Eu2SmRu2Ge2 (space group Pbcm)
functional: PBE+U
E_f: -0.42 eV per atom

Mg2TiGeO6 (space group R3), lattice parameters set to Mg2SnGeO6 values
functional: HSEsol
calculated direct gap E_g,dir: 4.655 eV

CeO2 (space group P42/mnm)
functional: PBEsol
remark: without LO-TO splitting
maximum zone-center phonon frequency (no LO-TO splitting): 638 cm-1
measured: CeO2 (cubic fluorite, Fm-3m): highest zone-centre phonon 464 cm⁻¹ (ceramic, 300 K, Raman scattering)

IrCo3Si4 (space group R3), -3% (0001) biaxial strain, out-of-plane dimension fixed
functional: GFN1-xTB (tight binding)
strain energy E_s: 31.22 meV atom⁻¹
mean in-plane stress (negative in compression): -14.69 GPa

Ca2ZrTiO6 (space group Amm2), on the lattice of Pb2ZrTiO6
functional: PBEsol
calculated band gap E_g: 2.99 eV

hcp Ta
functional: SevenNet-l3i5 (machine-learned potential)
average volume per atom: 18.9 Å³/atom
measured: Ta (P-421m): volume 18.34 Å³/atom (diffraction)

MgCdPb2O4 (space group P4mm)
functional: r2SCAN+rVV10
E_f: -1.53 eV per atom

BaVS3 (space group P63/mmc), on the lattice of BaHfS3
functional: PBE
calculated band gap E_g: 0.00 eV

ZrSiC2 (space group P3m1)
functional: optB88-vdW
hole eff. mass (directional harmonic avg.): 0.775 m0

Sb2Ga2P3As (space group Pm)
functional: PBEsol
lowest zone-center optical phonon frequency (negative if imaginary): 42.49 cm-1

Zn2NCl (space group R3m), +1% isotropic strain within the (0001) plane
functional: PBEsol+D3(BJ)
calculated band gap E_g: 0.00 eV
measured: unstrained Zn2NCl (Pna21): band gap 3.21 eV

SnHfO4 (space group Cmmm)
functional: GW (G0W0 from PBE)
calculated direct gap E_g,dir: 3.933 eV